Computed values

compound	space group	system	theory	remark	result	measured
Rb2Pd3S4	Fddd	-	HSE06	-	computed Eg 2.27 eV	-
2H-niobium disulfide	-	Rh_Nb, 1 out of 8	GFN1-xTB (tight binding)	doubtful: it relaxed to a cell whose proportions differ from the given one's by over 8%	density of states within about 0.4 eV of the Fermi energy 0.708 states/eV per atom	-
Nb4SbSe8 (001) surface	F-43m	15.8 Å thick	vdW-DF2	-	density of states within about 0.2 eV of the Fermi energy 0.489 states/eV per atom	-
MnCu2SiS4	I-42m	-	r2SCAN+rVV10	-	maximum local spin moment 4.314 μ_B	MnCu2SiS4 (Pmn21): ordered moment = 4.1 μB (for Mn, 2 K, neutron powder diffraction)
Co2Ge3O8 (100) surface	C2/m	9.5 Å thick	r2SCAN	doubtful: the cells may be in different spin or electronic states, so their differences needn't come from the stated change	conduction band minimum below the vacuum level 3.86 eV	-
TiYSi2O7	C2	-	MACE-MPA-0 (machine-learned potential)	-	ΔHf -3.15 eV atom⁻¹	-
Hg2Cd2MgTe5	F222	Bi_Te (next to 4 Hg), 1 out of 15	r2SCAN	-	substitutional energy 1.42 eV	-
Fe-langasite Sr3Fe3Si2NbO14	-	Ge_Si, 1 out of 6	GW (G0W0 from r2SCAN)	not the ground state	computed maximum gap around the Fermi energy 4.194 eV; computed highest occupied to lowest unoccupied eigenvalue gap 4.194 eV	-
K2NiF4-type dicalcium silicate	-	H_O (next to 2 Si), 1 out of 20	r2SCAN	-	total magnetization of the cell 1 μ_B; maximum local spin moment 0.107 μ_B	-
V4NbTi	F-43m	-	HSE06	-	density of states within about 0.4 eV of the Fermi energy 1.352 states/eV per atom	-
CaInO2Cl	C2/m	neutral In vacancy, 30-atom cell	optB86b-vdW	-	total magnetization of the cell 3 μ_B; maximum local spin moment 0.644 μ_B	-
Zn3S2Se	P-4m2	Bi_Se, 1 out of 8	PBEsol	doubtful	total magnetization of the cell 0.333 μ_B; maximum local spin moment 0.077 μ_B	-